formula	space group	theory	V/N [Å³/atom]	measured
calcium ferrite	I41/amd	r²SCAN+U	12	-
Rb4PbO4	P-1	DFT-r2SCAN	23	-
Mn2Co2Pd2GaAl	P-4m2	DFT-r2SCAN	13	-
Nb6MnRh	I4/mmm	DFT-r2SCAN	17	-
PdSBr2	P-1	r²SCAN+rVV10	25	-
KLi2AgBr4	I-42m	r²SCAN+rVV10	30	-
Ra2CeRuO6	Fm-3m	DFT-r2SCAN	15	-
CsGd(CO3)2	P-1	DFT-r2SCAN	14	-
Zn2MnTeO6	C2/c	r²SCAN+U	12	-
aluminum phosphate	P21	DFT-r2SCAN	15	AlPO4 (P3121): volume = 12.89 Å³/atom (diffraction)
LaOs4As12	Im-3	DFT-r2SCAN	19	-
Zr2Co2Ga	Immm	DFT-r2SCAN	16	-
Y6NiGa2	P-62m	DFT-r2SCAN	26	-
Li3RhO3	R-3	DFT-r2SCAN	9	-
C19H15N2P	P-1	r²SCAN+rVV10	10	-
K3Br2F	Pnma	r²SCAN+rVV10	30	-
ZrIn2	Cmmm	DFT-r2SCAN	22	-
Ca2AgAu3Ga4	P-4m2	DFT-r2SCAN	20	-
Hf4Ni2Al5	P2/m	DFT-r2SCAN	17	-
Rb3Zr2P5S18	Cc	r²SCAN+rVV10	27	volume = 27.28 Å³/atom (diffraction)
NiGeAs	Pmn21	DFT-r2SCAN	16	-
Ca2MgAg3Ga4	P-4m2	DFT-r2SCAN	21	-
CePuRh2P2	P-3m1	DFT-r2SCAN	19	-
CaScNi2Ga	Imm2	DFT-r2SCAN	17	-
In4ICl3	Cmmm	r²SCAN+rVV10	34	-
Sc4Cu3Au	Pmmm	DFT-r2SCAN	18	-
LaRhGeSi2	I4mm	DFT-r2SCAN	19	-
rock salt lithium chloride	Fm-3m	DFT-r2SCAN	17	volume = 17.00 Å³/atom (diffraction)
BaCuCm2O5	P4/mbm	DFT-r2SCAN	14	-
Nb3WMo2	Imma	DFT-r2SCAN	17	-
LiTl3O2	C2/m	r²SCAN+rVV10	19	-
CePu4O10	I4/mmm	r²SCAN+U	13	-